According to GW (G0W0@PBE), β-sodium disulfide has a calculated energy gap of 2.87 eV.
At the DFT-r2SCAN level, Pb2TiSnO6 (Pmm2) (shear strain of +3.6% between the [010] and [001] directions) shows an average electron effective mass of 0.62 m_e.
At the TPSS level, CsPbClBr2 (P4/mmm) (at 2 gigapascals) shows a calculated energy gap of 1.60 eV. In experiments on CsPbClBr2 (phase not stated) at ambient pressure, the band gap is 2.57 eV (polycrystal).
According to DFT-PBE, Co3NiSb3As5 (Pm) has an avg. NN distance at the Co site (6 neighbors) of 2.437 Å.
At the DFT-PBEsol level, Pt4GeSi3 (Pm) shows an a of 5.629 Å, a b-axis lattice constant of 3.623 Å, a c lattice constant of 5.972 Å, a density of 12.78 g cm⁻³, a mean nearest-neighbour (NN) spacing of 2.429 Å and a lattice parameter β (conventional cell) of 90.18 °.
According to MACE-MPA-0 (machine-learned potential), Cd5HgTe6 (P-3m1) (remark: without LO-TO splitting) has a top zone-centre optical mode of 96 cm^-1.
According to DFT-PBEsol, aluminum nitride (Fm-3m) (at 6 gigapascals) has a hole effective mass (harmonic mean over directions) of 0.583 m_e.
According to DFT (LDA), ordered Sb2Se0.5Te2.5 (C2/m) has an average volume per atom of 30.0 A^3/atom.
At the HSE06@PBE level, zinc metasilicate (C2/m) (-2.25% [010] uniaxial strain, lateral dimensions fixed) shows a calculated energy gap of 4.86 eV.
At the DFT-PBE level, CSiO4 (F-43m) shows a modulus of rigidity (Hill average) of 69.52 GPa, an E_VRH of 184.6 GPa, an elastic stiffness c11 of 234.8 GPa, an elastic stiffness c12 of 150.8 GPa and an elastic stiffness c44 of 97.48 GPa.
According to DFT-PBE, Ta3AlC2 (P63/mmc) (-2% [1-100] uniaxial strain) has an average transverse strain of 0.463 %.
At the DFT-r2SCAN level, InGaAlP3 (P3m1) (-2% biaxial strain in the (0001) plane) shows an E_strained − E_unstrained of 10.07 meV atom⁻¹ and an average in-plane stress (tensile positive) of -3.753 GPa.
According to DFT-r2SCAN, fcc Ir (Fm-3m) (at 15 GPa) has an electronic DOS in a window of about ±0.2 eV centered on the Fermi energy of 0.849 states/eV per atom, a ⟨v_F⟩ of 8.392 10⁵ m/s and a melting temperature of 3001 K. Measurements on Ir (Fm-3m) at ambient pressure find a melting point of 2455 °C.
According to SevenNet-l3i5 (machine-learned potential), Sc2Y3AlN6 (P2/m) (remark: without LO-TO splitting) has a top zone-centre optical mode of 616 cm^-1.
According to HSE06@PBE, K5LiSe3 (P-62m) (at 2 GPa) has a calculated energy gap of 2.27 eV.
According to DFT-PBEsol, Ba3ZrTi2O9 (P4/mmm) has a calculated energy gap of 1.74 eV.
At the B3LYP level, ScInN2 (Cmmm) shows a calculated energy gap of 2.76 eV.
At the PBE+D3(BJ) level, W3SnSSe7 (P3m1) (under biaxial strain of -2.4% in the (0001) plane) shows an electronic DOS in a window of about ±0.4 eV centered on the Fermi energy of 0.240 states/eV per atom, an E_strained − E_unstrained of 17.98 meV atom⁻¹ and an average in-plane stress (tensile positive) of -1.849 GPa.
At the vdW-DF-cx level, ZrHf2NbSi4 (Pmmm) shows an electronic DOS in a window of about ±0.2 eV centered on the Fermi energy of 0.514 states/eV per atom.
At the DFT-PBE level, ordered NaCl0.8Br0.2 (I4/mmm) shows a ΔH_f of -1.89 eV per atom.
According to DFT-r2SCAN, MgPb4S3Se2 (Cm) (shear strain of +4.5% between the [001] and [010] directions) has an average electron effective mass of 0.23 m_e.
According to optB88-vdW, C40 tantalum disilicide (P6222) has a calculated energy gap of 0.00 eV. Experiment gives TaSi2 (P6222) a band gap of 0 eV (a metal, no gap).
According to DFT-r2SCAN, TaWSi2 (R-3m) has an electronic DOS in a window of about ±0.2 eV centered on the Fermi energy of 0.691 states/eV per atom and a ⟨v_F⟩ of 4.894 10⁵ m/s.
According to revPBE+D3(BJ), Hg2BiCl (R3m) has a ΔH_f of -0.06 eV per atom.